Computed values

formula, space group, system, theory, computed electronic band gap [eV], observed
scheelite-type BaWO4, I41/a, -, PBE+U, 4.78, -
BaPd(IO3)4, P1, geometry optimized with r2SCAN, "r2SCAN+DMFT at 600 K, paramagnetic", 2.50, band gap 1.97 eV (UV-vis diffuse reflectance)
Cs2Sb, Pnma, geometry from r2SCAN plus rVV10 nonlocal correlation, B3LYP, 1.27, -
calcite-type VBO3, R-3c, -, r2SCAN+D4, 0.35, -